Zr5Pt3 (No. 115) | EAM (force field) | lowest optical phonon at the zone centre (negative if imaginary) 22.91 cm⁻¹
UCuBi2 (P4/nmm) | DFT-r2SCAN (remark: not the ground state) | net magnetic moment 0.67 μB/atom
Cu2In3Si2 (C2/m) | HSE12 (remark: doubtful: it relaxed to a cell whose proportions differ from the given one's by over 8%) | density of states within about 0.2 eV of the Fermi level 0.308 states/eV per atom
Ti3Ru4Ir2Al3 (No. 164), lattice parameters set to Ti3Ru4Ni2Al3 values | DFT-PBEsol (remark: doubtful: the average over energy may be far from the value at the Fermi level itself, and can even change the other way) | density of states within about 0.4 eV of the Fermi level 0.481 states/eV per atom
Ga2AsPO6 (No. 160) | DFT-HSE06 | density 4.532 g/cm³ | mean distance to the nearest neighbour 1.754 Å | lattice constant a 5.401 Å | lattice constant c 14.85 Å | mean distance from the Ga site to its first shell of neighbours 1.971 Å
C22H14N2 (No. 14), pressurized to 4.5 GPa | rVV10 | volume 7.8 Å³/atom; vs experimental value: C22H14N2 (P21/c) at ambient pressure: volume 9.59 Å³/atom (293 K, diffraction)
Au2AlGaSe4 (No. 23), lattice parameters set to Au2AlGaS4 values | r²SCAN+D3(BJ) | mean distance to the nearest neighbour 2.400 Å | mean distance from the Se site to its 3 nearest neighbours 2.406 Å
SnTe3 (No. 123) | DFT-PBEsol | formation energy -0.11 eV/atom
GePb5C5Sn (No. 25) | DFT (LDA) | calculated band gap 0.00 eV
Mo2NiPt (No. 25), pressurized to 4 GPa | EAM (force field) | volume 14.4 Å³/atom
ThCu2Sb2 (No. 164), (0001) biaxial strain, ε = +0.75% | SevenNet-l3i5 (machine-learned potential) | volume 24.2 Å³/atom
SrMnSO6 (P312) | DFT-HSE06 | hole mass (harmonic mean over directions) 2.248 m_e | shear modulus (Hill average) 67.72 GPa | Young's modulus (Hill average) 173.7 GPa | elastic constant C11 303.0 GPa | elastic constant C12 117.2 GPa | elastic constant C13 61.93 GPa
Ba5As2OTe (No. 123) | PBEsol+D3(BJ) | calculated band gap 0.45 eV
B5N3As2 (Cm), +1% biaxial strain in the (001) plane | GFN1-xTB (tight binding) | volume 8.7 Å³/atom
CaMg5As4 (No. 164), (0001) biaxial strain, ε = +1% | PET-MAD-S 1.6 (machine-learned potential) | volume 22.5 Å³/atom
Ag2Al2STe3 (No. 7), P1 ordering, 42% unlike pairs | PET-OMat-S (machine-learned potential) | shear modulus (Hill average) 16.57 GPa | Young's modulus (Hill average) 44.09 GPa | highest zone-centre vibration of the computed cell 387.7 cm⁻¹ | energy relative to the C2 order 7.305 meV/atom | Poisson's ratio (Hill average) 0.331 | longitudinal speed of sound in a polycrystal 3.643 km/s
Cu2CoI4 (No. 42) | DFT (LDA) | largest spin moment on one atom 2.123 μB
BaCaZn4As4 (No. 65) | DFT-r2SCAN | volume 21.9 Å³/atom
PbCO3 (No. 59) | rev-vdW-DF2 | calculated smallest direct gap 3.590 eV; vs experimental value: PbCO3 (Pnma): band gap 4.4 eV
Ba8Sn3GeP8 (P1) | DFT-PBEsol | lattice constant a 7.597 Å | lattice constant b 8.651 Å | lattice constant c 9.540 Å | density 4.871 g/cm³ | mean distance to the nearest neighbour 2.732 Å
SnSi6C3Ge4 (No. 160) | DFT-r2SCAN | volume 17.2 Å³/atom
La2GaAl2Sb (No. 187) | DFT-r2SCAN | density 5.670 g/cm³ | mean distance to the nearest neighbour 2.860 Å | lattice constant a 4.503 Å | lattice constant c 8.725 Å | mean distance from the Sb site to its 3 nearest neighbours 2.600 Å
AgNCO (No. 2) | PBEsol+D3(BJ) | formation energy 0.36 eV/atom
HfSn2S4Se2 (P-3m1) | DFT (LDA) | onset of strong absorption (10 per μm) 1.865 eV | reflectance at 589 nm 35.83 % | refractive index at 589 nm 3.818 | extinction coefficient at 589 nm 0.766 | refractive index at 193 nm 1.768 | extinction coefficient at 193 nm 2.466